Simulation summary

At the DFT (LDA) level, YCo2Zn (R3m) shows a magnetic moment per atom of 0.21 μB per atom.
According to DFT (LDA), a neutral Y vacancy (site 2 of 2) in CaY2ZrP4 (P2/m) (32-atom cell, from the pure elements) (remark: doubtful: it includes the strain energy of another functional's geometry) has a defect formation enthalpy ΔHf of 7.64 eV.
According to r²SCAN+SOC, Au substituting for Ag (site 1 of 5) in Ag12AlSn3 (P4/mmm) (4.17% Au) has a DOS within ~0.4 eV of EF of 0.287 states/eV per atom.
At the DFT-r2SCAN level, Sc on the Cu site (Sc_Cu) in stannite-type Cu2ZnGeS4 (1-in-8 replacement) shows a substitution energy of -0.96 eV.
According to rMS-RPBEl, a (11-20) slab of MoAs (No. 187) (8.3-Å-thick slab) has a DOS within ~0.2 eV of EF of 0.812 states/eV per atom.
At the PET-OMat-S (machine-learned potential) level, CaMnRhP2 (I-4m2) shows a VRH shear modulus G of 69.59 GPa, a Young's modulus E in the Hill approximation of 164.2 GPa, a second-order elastic constant C11 of 227.3 GPa, a second-order elastic constant C12 of 71.93 GPa, a second-order elastic constant C13 of 44.18 GPa and a second-order elastic constant C33 of 87.47 GPa.
At the rev-vdW-DF2 level, a two-dimensional crystal of HgSe (No. 62) (3L) shows a calculated lowest direct band-gap energy E_dir of 0.506 eV. When bulk HgSe (F-43m) is measured, the band gap is 0.0 eV (zero-gap material).
At the DFT (LDA) level, Sc3Ge4 (No. 63) shows a DOS within ~0.4 eV of EF of 0.377 states/eV per atom.
At the optB86b-vdW level, a (11-20)-oriented slab of CdInPSe (around 8 Å in thickness, indices relative to the ordered structure's axes, outermost P exchanged for As) shows an ionization potential (IP) of 5.45 eV.
At the HSE12 level, CsVI3 (No. 194) (remark: not the ground state) shows a maximum local spin moment of 2.826 μB. Measurements on it find an ordered moment of 1.64 μB (CsNiCl3 type, for V, neutron diffraction).
At the r²SCAN+D3(BJ) level, a two-dimensional crystal of ZrCl (No. 164) (2L) shows a DOS within ~0.2 eV of EF of 0.541 states/eV per atom.
According to vdW-DF3-opt2, neutral antisite In on the Bi sublattice (In_Bi) in CaIn2Bi (No. 123) (supercell of 32 atoms) has a DOS within ~0.4 eV of EF of 0.467 states/eV per atom.
At the DFT-HSE06 level, a (11-20)-oriented slab of Pt2Zn4AlSi (around 10 Å in thickness, indices relative to the ordered structure's axes, outermost Pt exchanged for Ni) shows a calculated VBM–CBM gap of 0.00 eV.
At the DFT-r2SCAN level, P on the C site (P_C) (next to 6 Zr) in HfZr3C4 (No. 166) (1-in-16 replacement) shows a DOS within ~0.4 eV of EF of 0.145 states/eV per atom.
At the DFT-PBEsol level, the neutral O self-interstitial (O_i) in MgMnCo3O8 (No. 5) (supercell of 26 atoms) shows a calculated widest gap in the density of states around EF of 0.612 eV and a calculated highest occupied to lowest unoccupied eigenvalue gap of 0.000 eV.
At the DFT (LDA) level, a (110) slab of Sc3Zr (No. 123) (6.8-Å-thick slab) shows a DOS within ~0.2 eV of EF of 2.177 states/eV per atom.
At the Stillinger-Weber (force field) level, Cd2ZnSeTe2 (No. 8) shows a B0 of 51 GPa.
At the PET-OMat-S (machine-learned potential) level, neutral interstitial Cu (Cu_i) in GaAl3B2P6 (No. 5) (36 atoms per supercell, pure elements as reference) shows a defect formation enthalpy ΔHf of 1.71 eV.
At the DFT-r2SCAN level, Fe substituting for Ag (site 1 of 2) in 4H-Ag (P63/mmc) (1 in 36) shows a DOS within ~0.4 eV of EF of 0.309 states/eV per atom, a spin polarisation of the electronic states near the Fermi level of -8.82 % and a maximum local spin moment of 3.184 μB.
According to DFT (LDA), Cd5Zn2STe6 (P1) has a calculated widest gap in the density of states around EF of 0.507 eV and a calculated highest occupied to lowest unoccupied eigenvalue gap of 0.507 eV.
At the DFT-PBEsol level, ScHf3C2S2 (P3m1) shows a DOS within ~0.2 eV of EF of 0.325 states/eV per atom, a VRH shear modulus G of 128.9 GPa, a Young's modulus E in the Hill approximation of 309.8 GPa, a second-order elastic constant C11 of 329.4 GPa, a second-order elastic constant C12 of 85.92 GPa and a second-order elastic constant C13 of 98.47 GPa.
At the DFT-PBEsol level, a (110) slab of Cs2NaTiBr6 (No. 225) (11.5-Å-thick slab) shows a vacuum work function of 4.06 eV.
At the DFT-HSE06 level, TiAlO3 (No. 62) shows a magnetic moment per atom of 0.20 μB per atom.
At the DFT-HSE06 level, Cu on the Mg site (Cu_Mg) in MgGa2Se2Te2 (No. 1) (1-in-5 replacement) shows a calculated widest gap in the density of states around EF of 2.093 eV and a calculated highest occupied to lowest unoccupied eigenvalue gap of 0.000 eV.
According to r²SCAN+SOC, a (100) slab of Ga5N2P2As (No. 44) (3.6-Å-thick slab) (remark: doubtful: it includes the strain energy of another functional's geometry) has a surface energy γ of 0.64 J m-2.
At the r²SCAN+D3(BJ)-ATM level, a neutral Cu vacancy defect (Vac_Cu) (12-fold site) in Cu5AlP (No. 123) (supercell of 28 atoms) shows a DOS within ~0.4 eV of EF of 0.317 states/eV per atom.
According to SevenNet-0 (machine-learned potential), a neutral Ni vacancy defect (Vac_Ni) (site 1 of 4) in Ca3LaNi8 (No. 160) (36 atoms per supercell, pure elements as reference) has a defect formation enthalpy ΔHf of 1.37 eV.
At the TPSS level, SrN6 (Fddd) (remark: doubtful: it includes the strain energy of another functional's geometry) shows an E_f of -0.11 eV/atom. In the lab, SrN6 (Fddd) shows a formation enthalpy of 8.8 kJ/mol (298 K).
According to DFT-PBEsol, a (010) slab of Hf2NiP (No. 11) (3.6-Å-thick slab) has an average nearest-neighbor distance ⟨dNN⟩ of 2.397 angstrom, a distance between the top and bottom atomic planes of the slab of 1.929 angstrom and a separation of the closest pair of atoms of 2.334 angstrom.
According to DFT-r2SCAN, a neutral Hf vacancy defect (Vac_Hf) in HfIr2In (No. 139) (supercell of 32 atoms) has an average outward relaxation of the first-neighbor shell around the defect of -0.028 angstrom and a maximum host-atom displacement of 0.180 angstrom.
At the HISS level, V substituting for W (site 5 of 5) in W5MoIr5Cu (Pm) (1 in 10) shows a DOS within ~0.4 eV of EF of 0.454 states/eV per atom.
At the PET-OMAD-S (machine-learned potential) level, SrPb3 (No. 221) shows a vL (polycrystal) of 2.450 km s⁻¹, a transverse acoustic velocity vT in polycrystalline form of 1.283 km s⁻¹ and a Debye temperature (elastic) of 137.2 K. Experimentally, it has a Debye temperature of 135 K (by heat capacity, on a polycrystal).